When iron monosilicide (Pm-3m, #221) is calculated with PET-OMAD-S (machine-learned potential), the shear modulus (Hill average) is 125.2 GPa, the Young's modulus (Hill average) is 319.9 GPa, the elastic constant C11 is 383.3 GPa, the elastic constant C12 is 168.3 GPa, the elastic constant C44 is 138.6 GPa and the Poisson's ratio (Hill average) is 0.278. When FeSi (P213) is measured, the shear modulus is 116.5 GPa (ultrasonic interferometry with synchrotron X-rays) and the Young's modulus is 310 GPa. We ran PET-OMAD-S (machine-learned potential) on β-TaNO and found that its shear modulus (Hill average) is 131.5 GPa, its Young's modulus (Hill average) is 340.9 GPa, its Poisson's ratio (Hill average) is 0.297, its longitudinal speed of sound in a polycrystal is 6.419 km/s, its transverse speed of sound in a polycrystal is 3.451 km/s and its elastic Debye temperature is 522.6 K. We ran GGA-PBEsol on Al1 In1 Se3 Sr1 Te1 (Aem2, #39) and found that its shear modulus (Hill average) is 16.10 GPa, its Young's modulus (Hill average) is 40.80 GPa, its highest zone-centre vibration of the computed cell is 363.1 cm⁻¹, its energy of mixing from SrInAlTe4 and SrInAlSe4 in the P4/nbm structure is 12.91 meV/atom, its Poisson's ratio (Hill average) is 0.267 and its longitudinal speed of sound in a polycrystal is 3.248 km/s. We ran GGA-PBEsol on Al1 As2 Ga2 Sb1 (Cm, #8) and found that its shear modulus (Hill average) is 37.24 GPa, its Young's modulus (Hill average) is 93.39 GPa, its Poisson's ratio (Hill average) is 0.254, its Vickers hardness (empirical estimate) is 5.623 GPa and its longitudinal speed of sound in a polycrystal is 4.794 km/s. When Ag2 Cl3 Na1 (I4/mmm, #139) is calculated with PET-OMat-S (machine-learned potential), the shear modulus (Hill average) is 10.27 GPa, the Young's modulus (Hill average) is 28.07 GPa, the elastic constant C11 is 47.60 GPa, the elastic constant C12 is 27.59 GPa, the elastic constant C13 is 28.01 GPa and the elastic constant C33 is 51.58 GPa. We ran GGA-PBEsol on C1 Y3 Zn1 (Pm-3m, #221) and found that its shear modulus (Hill average) is 40.23 GPa, its Young's modulus (Hill average) is 102.6 GPa, its elastic constant C11 is 127.4 GPa, its elastic constant C12 is 50.38 GPa, its elastic constant C44 is 41.43 GPa and its Drude plasma energy (mean over directions) is 2.507 eV. When Mo1 Si1 Zr1 (P-62m, #189) is calculated with MACE-MPA-0 (machine-learned potential), the shear modulus (Hill average) is 94.21 GPa, the Young's modulus (Hill average) is 244.0 GPa, the elastic constant C11 is 330.8 GPa, the elastic constant C12 is 151.6 GPa, the elastic constant C13 is 134.7 GPa and the elastic constant C33 is 288.8 GPa. When Au1 La1 Pd1 Rh1 (Pmmm, #47) is calculated with PET-OMAD-S (machine-learned potential), the shear modulus (Hill average) is 46.48 GPa, the Young's modulus (Hill average) is 123.7 GPa, the Poisson's ratio (Hill average) is 0.331, the longitudinal speed of sound in a polycrystal is 3.873 km/s, the transverse speed of sound in a polycrystal is 1.947 km/s and the elastic Debye temperature is 246.0 K.